DFT results

compound  space group  case  method  remark  result  measured
TiCu2Ga  #225  -  PBEsol+DMFT  -  highest long-lived on-site d-electron moment in the paramagnetic (PM) phase 0.142 μB; max. instantaneous d moment 1.657 μB; ratio of the quasiparticle effective mass to the band mass 1.161  -
AuAg2In  #139  -  r2SCAN meta-GGA  -  cell parameter a 4.110 Å; unit-cell parameter c 8.694 Å; mass per unit volume 11.93 g/cm^3; mean NN distance 2.906 Å  -
1T-NbTe2  -  +0.75% uniaxial strain along [11-20]  r2SCAN+rVV10  -  near-Fermi-level density of states (DOS, window half-width ≈ 0.2 eV) 0.636 states/eV per atom; ⟨vF⟩ 4.492 10⁵ m/s; E_strained − E_unstrained 0.476 meV/atom; axial stress under uniaxial loading (tensile positive) 0.723 GPa  -
Sr2SiO4  I4/mmm  -  mBJ  -  hole conductivity effective mass (directional harmonic mean) 1.409 mₑ  -
Hf3PbO8  #71  -  r2SCAN meta-GGA  -  maximum first-shell Hf–neighbour separation r_max 2.106 Å  -
chalcopyrite MgSiP2  -  +2% uniaxial strain along [110]  DFT (PBEsol)  -  theoretical minimum vertical band gap 1.046 eV  unstrained MgSiP2 (I-42d): band gap 2.2 eV
NaCaLuF6  #143  -  r2SCAN meta-GGA  without LO-TO splitting  highest Γ-point phonon frequency 443 cm^-1  -
fergusonite LaNbO4  #15  -  DFT (PBEsol)  -  formation energy per atom -3.26 eV/atom  -
KBaHgBi  #216  -  rSCAN  -  theoretical band gap 0.89 eV  -
Ba2SrB2O6  #166  -  r2SCAN meta-GGA  -  electron effective mass 0.56 mₑ  -
SrSc2O4  #11  -  r2SCAN meta-GGA  -  volume 13.8 Å³ per atom  -
NiHf  #11  -  HSE06 hybrid DFT  -  formation energy per atom -0.48 eV/atom  NiHf (Cmcm): formation enthalpy -96.6 kJ/mol (298 K, direct synthesis calorimetry)
LiZrIrSn  #216  -  DFT-LDA  -  theoretical band gap 1.51 eV  -
Rh2Co3  #139  -  r2SCAN meta-GGA  -  total magnetic moment per atom 1.40 μB per atom  -
Pb3CdSe4  C2/m  -2.25% biaxial strain in the (010) plane  r2SCAN meta-GGA  -  maximum first-shell Pb–neighbour separation r_max 3.138 Å; strain along the (010) plane normal 2.214 %  -
orthorhombic CuGeO3  Pmma  -  r2SCAN+rVV10  not the ground state  min. optical phonon freq. at Γ (imag. as negative) 58.20 cm^-1  -
MgZnO2  #160  +2% biaxial strain in the (0001) plane  DFT (PBEsol)  doubtful  hole conductivity effective mass (directional harmonic mean) 0.668 mₑ  -
SnNbGe2  #26  -  PET-OMat-S (machine-learned potential)  without LO-TO splitting  highest Γ-point phonon frequency 242 cm^-1  -
YRh2Zn3  #191  -  HISS  -  near-Fermi-level density of states (DOS, window half-width ≈ 0.2 eV) 0.388 states/eV per atom  -
GaAl3N2As2  #8  -  MACE-MPA-0 (machine-learned potential)  doubtful: it relaxed to a cell whose proportions differ from the given one's by over 8%  volume 15.9 Å³ per atom  -
NbW2Si6  #21  -  PET-OMat-S (machine-learned potential)  -  modulus of rigidity (Hill average) 134.0 GPa; E_VRH 328.9 GPa; isotropic Poisson ratio (VRH) 0.228; longitudinal acoustic velocity (polycrystalline average) 6.766 km s⁻¹; aggregate shear-wave velocity VS 4.017 km s⁻¹; elastic Debye temperature θD 549.8 K  -
BaCo2O6  P-31m  -  HSE06 hybrid DFT  -  volume 13.1 Å³ per atom  -
palmierite-type Ba3V2O8  -  -0.5% biaxial strain in the (0001) plane  r2SCAN meta-GGA  -  E_strained − E_unstrained 0.322 meV/atom; average of the two in-plane principal stresses (tension taken as positive) -0.654 GPa  -
cubic spinel CdV2O4  -  -  WC  not the ground state  total magnetic moment per atom 0.57 μB per atom  -